Simulation summary

AlSb (space group F-43m) by HSE06 => calculated band gap 1.78 eV [measured: band gap 1.58 eV (sphalerite, 300 K, indirect)]
CsBeSb (space group I4/mmm) by HSE06 => calculated band gap 0.31 eV
Ba₂WO₄(O₂) (space group P2₁/c) by r²SCAN+rVV10 => calculated band gap 3.17 eV
Ni₂Zr₃S₆ (space group R3c) by HSE06 => calculated band gap 0.79 eV
ordered Sb₂Se₂.₅S₀.₅ (space group R3m) by HSE06 => calculated band gap 0.45 eV
NaNi₂O₄ (space group Pmmn) by r²SCAN+U => calculated band gap 0.63 eV
KAuO2 (space group Cmce) by HSE06 => calculated band gap 3.32 eV
CaV₂O₆ (space group C2/m) by DD-r²SCANH => calculated band gap 4.81 eV
CaZr₂O₂N₂ (space group Cmc2₁) by HSE06 => calculated band gap 2.53 eV
Na₂SbAsSe₄ (space group C2) by DD-r²SCANH with spin-orbit coupling => calculated band gap 1.02 eV
Sr3Mg3Pt5TiO18 (space group C2) by HSE06 => calculated band gap 3.82 eV
MgOsB₂ (space group Pnma) by HSE06 => calculated band gap 0.00 eV
K₂ThS₃ (space group C2/m) by HSE06 => calculated band gap 3.96 eV
CaRu₂O₆ (space group P-31m) by HSE06 => calculated band gap 2.36 eV
rock-salt MgSe (space group Fm-3m) by r²SCAN+rVV10 => calculated band gap 2.47 eV [measured: MgSe (zincblende, F-43m): band gap 4.0 eV]
Cs₂RuOs(CN)₆ (space group Fm-3m) by DD-r²SCANH with spin-orbit coupling => calculated band gap 4.50 eV
Mg3P16Te3 (space group Pmn21) by HSE06 => calculated band gap 1.09 eV
CaSc₂BC₃ (space group Cmcm) by r2SCAN => calculated band gap 0.18 eV
KMg₂BiSe (space group P2₁/c) by HSE06 => calculated band gap 1.65 eV
Mg₂AlTaN₄ (space group Pc) by HSE06 => calculated band gap 4.68 eV
ZnAs (space group Pbca) by HSE06 => calculated band gap 0.91 eV [measured: band gap 0.9 eV (diffuse reflectance)]
ReO3F (space group P2/c) by HSE06 => calculated band gap 4.53 eV
Ba₃CdTe₅ (space group P6₃/m) by r²SCAN+rVV10 => calculated band gap 0.18 eV
BiCuTe₂ (space group Pnma) by HSE06 => calculated band gap 0.71 eV